Simulation summary

Within the study of doping limits (r2SCAN, against HSE06's band edges), Ba2GeSe4 (P2_1/m) is found to have an n-type dopability limit below the conduction-band minimum (CBM) of 0.51 eV.
Within hybrid DFT (HSE06), altaite (PbTe) is found to have a volume of 34.7 Å^3/atom. In experiments on it, the volume is 33.60 Å³/atom (diffraction).
Within a hydrogen-like model (on r2SCAN+rVV10's band mass), Cu_i in MgCdZn2Se4 (I-42m) (remark: a hydrogen-like estimate) is found to have a donor ionization energy ΔED from the conduction band edge of 0.03 eV and a depth ΔE of the deepest defect level from the closer of Ec and Ev of 0.03 eV.
Ba(SCN)Cl (P2_1/m) was studied in DD-r2SCANH with spin-orbit coupling, where its calculated energy gap equals 6.65 eV.
V3TcB4 (Pmm2) was studied in DFT (r2SCAN), where its ΔEf equals -0.80 eV/atom.
Interstitial B in Zn2SiO4 (Pbca) was studied in DFT (r2SCAN), where its relaxation volume Ω_rel of an interstitial boron atom equals 15.9 Å^3 and its change in total cell magnetisation on addition of one boron atom equals 0.00 μB.
B1 NaCl was studied in r2SCAN+rVV10, where its volume equals 21.6 Å^3/atom. Experiment gives it a volume of 22.43 Å³/atom (diffraction).
Within DFT (r2SCAN), Ca2Pd9As3 (C2/c) is found to have a magnetization M of 0.00 Bohr magnetons per atom.
Within DFT (r2SCAN), neutral V_O in GaSiO3 (I4_1/a) is found to have a net magnetic moment of the vacancy supercell relative to the pristine supercell of 0.00 μB.
MnFe8 (I4/mmm) was studied in DFT (r2SCAN), where its bulk modulus K equals 147 GPa.
Sc2BiO (P4/nmm) was studied in r2SCAN+rVV10, where its bulk modulus K equals 98 GPa.
Gd2Cu (I4/mmm) was studied in DFT (r2SCAN), where its volume equals 25.0 Å^3/atom.
Within DFT (PBEsol), NbAs (I4_1md) is found to have a volume of 17.1 Å^3/atom. In experiments on NbAs (I41md), the volume is 17.39 Å³/atom (diffraction).
Sr4AlSn5O16 (Cm) was studied in DFT (r2SCAN), where its density equals 5.27 g/cm^3, its formation energy ΔEcp relative to the most competing phases equals 169 meV per atom and its cohesive energy Ec equals 5.06 eV/atom.
Ge5Te6 (C2/m) was studied in r2SCAN+rVV10, where its bulk modulus K equals 44 GPa.
Within DFT (r2SCAN), Mn2FeZnN (P4/mmm) is found to have a volume of 11.8 Å^3/atom.